Simulation summary

formula, space group, system, method, remark, result, lab value
HfSiC2, P63mc, "(0001) plane strained biaxially by +1.6%, remaining dimensions unchanged", PBEsol, -, mean nearest-neighbour distance 1.962 Å; minimum first-shell distance around Hf 2.093 Å; longest Hf bond length in the first coordination shell 2.240 Å, -
Al2BN3, P3m1, P = 2 GPa, vdW-DF-cx, -, hole conductivity effective mass (directional harmonic mean) 0.814 m_0, -
GaBP2, P3m1, "+1% biaxial strain in the (0001) plane, other dimensions held", LDA, -, theoretical bandgap 0.4 eV, -
VN, P63/mmc, -, PET-MAD-S 1.6 (machine-learned potential), -, V/N 9 Å³ per atom, VN (Fm-3m): volume 8.79 Å³/atom (diffraction)
Cu2O, Pn-3m, -, PET-MAD-S 1.6 (machine-learned potential), -, lowest optical phonon frequency at Γ (imaginary shown as negative) 65.19 cm⁻¹, -
ordered Mg0.5Zn0.5O, P-6m2, -2.25% equibiaxial strain in (10-10), PBEsol, -, V/N 11 Å³ per atom, -
ordered Ba0.5Ca0.5NbO3, P4/mmm, -, MACE-MPA-0 (machine-learned potential), -, Hill-averaged shear modulus GH 63.40 GPa; polycrystalline Young's modulus (Hill) 169.2 GPa; elastic tensor component C11 321.1 GPa; elastic tensor component C12 102.2 GPa; elastic tensor component C13 90.33 GPa; elastic tensor component C33 321.3 GPa, -
NaLaZr2O6, Imm2, -, MACE-MPA-0 (machine-learned potential), -, ΔEf -3.3 eV atom⁻¹, -
ordered Mg0.5Cd0.5SnO3, R3, +4.5% [0001] uniaxial strain, PET-OMAD-S+D3(BJ) (machine-learned potential), -, strain energy 10.98 meV/atom; uniaxial normal stress (compression negative) 6.406 GPa, -
ordered NbW0.5Mo0.5S4, Cm, -3% [001] uniaxial strain, LDA, doubtful, D(E) averaged from about 0.4 eV below to about 0.4 eV above EF 0.448 states/eV per atom, -
AgAu3InBi, P-6m2, -, PET-OMat-S (machine-learned potential), -, ΔEf 0.0 eV atom⁻¹, -
SiC3, Pmm2, -, r2SCAN, -, D(E) averaged from about 0.2 eV below to about 0.2 eV above EF 0.048 states/eV per atom, -